hafnium molybdenum nitride HfMo3N4 (Pm-3m, no. 221), on the lattice of HfTi3N4
functional: GGA-PBEsol
density of states within about 0.2 eV of the Fermi level: 0.694 states/eV per atom

γ′-GaSe, -4.5% biaxial strain in the (0001) plane
functional: rev-vdW-DF2
volume: 23 Å³/atom
observed: unstrained GaSe (P63/mmc): volume 24.24 Å³/atom (diffraction)

Zn3Ca2SSe4 (R3m, no. 160)
functional: LDA
volume: 25 Å³/atom

antifluorite Rb2O (Fm-3m)
functional: r²SCAN
lowest optical phonon at the zone centre (negative if imaginary): 108.0 cm⁻¹
mean lattice thermal conductivity at 300 K: 2.779 W/(m K)
mean lattice thermal conductivity at 300 K with a single isotope of each element: 2.784 W/(m K)

O1-NiO2 (P-3m1, no. 164)
functional: r2SCAN+rVV10
formation energy: -0.9 eV/atom

lead cadmium sulfide Pb5CdS6 (P-3m1, no. 164)
functional: r²SCAN
volume: 25 Å³/atom

BAl3P3Sb (Amm2, no. 38)
functional: HSE
computed band gap: 1.4 eV

Sc4CNO2 (I4/mmm)
functional: MACE-MPA-0 (machine-learned potential)
bulk modulus: 184 GPa

Pd-Pt-Ag compound Pd4PtAg4 (I4/mmm, no. 139), -1% uniaxial strain along [001]
functional: HSE
computed band gap: 0.0 eV

BiAl2SbTe4 (P2/m, no. 10), on the lattice of Al2BiAsTe4
functional: LDA
remark: without LO-TO splitting
highest zone-center phonon frequency: 244 cm-1

Mg-Sc-Pd compound Mg2ScPd2 (C2/m, no. 12), -0.8% uniaxial strain along [001]
functional: GGA-PBEsol
volume: 17 Å³/atom

lithium nickel bromide LiNiBr4 (I-4, no. 82)
functional: GGA-PBEsol
remark: not the ground state
elastic Debye temperature: 104.4 K

Ag-Pd-Ni compound Ag3PdNi (P2/m, no. 10), at 16 GPa
functional: GGA-PBEsol
longest distance from Ag to its first shell of neighbours: 2.765 Å
change in volume: -8.100 %

Mn-Co compound MnCo (P-6m2, no. 187)
functional: GGA-PBEsol
bulk modulus: 307 GPa

ZnSc2HfO6 (R-3)
functional: r²SCAN
density: 5.878 g/cm³
mean distance to the nearest neighbour: 2.064 Å
lattice constant a: 5.417 Å
lattice constant c: 14.34 Å
mean distance from the Zn site to its 6 nearest neighbours: 2.131 Å

Ta-Ru-Ni-Cu compound TaRuNiCu (Pmmm, no. 47), -1.6% biaxial strain in the (001) plane
functional: HISS
density of states within about 0.2 eV of the Fermi level: 0.108 states/eV per atom
energy relative to the unstrained cell: 10.19 meV/atom
mean in-plane stress, positive in tension: -8.060 GPa

potassium niobium sulfide KNbS2 (P-6m2, no. 187)
functional: GGA-PBEsol
hole mass (harmonic mean over directions): 0.491 m_e
shear modulus (Hill average): 49.39 GPa
Young's modulus (Hill average): 122.4 GPa
elastic constant C11: 147.9 GPa
elastic constant C12: 51.27 GPa

Mg3HgS4 (Cmmm)
functional: HSE
remark: doubtful
hole mass (harmonic mean over directions): 0.452 m_e

barium scandium titanium oxide Ba2ScTiO6 (Fm-3m, no. 225)
functional: GGA-PBEsol
formation energy: -3.1 eV/atom

VSrNO2 (Ima2, no. 46)
functional: GW (G0W0@r2SCAN)
computed band gap: 3.1 eV

ordered Zr0.75Ti0.25Te2 (R-3m, no. 166)
functional: rVV10
volume: 32 Å³/atom

Ru2LaSiAs (I4mm, no. 107)
functional: HISS
remark: without LO-TO splitting
highest zone-center phonon frequency: 382 cm-1

ordered K0.5Na0.5TaO3 (Fm-3m, no. 225), -3% biaxial strain in the (001) plane
functional: LMBJ
computed band gap: 4.0 eV

Na2ZnSnSTe3 (Cm), on the lattice of Ag2ZnSnSTe3
functional: HSE
computed band gap: 1.2 eV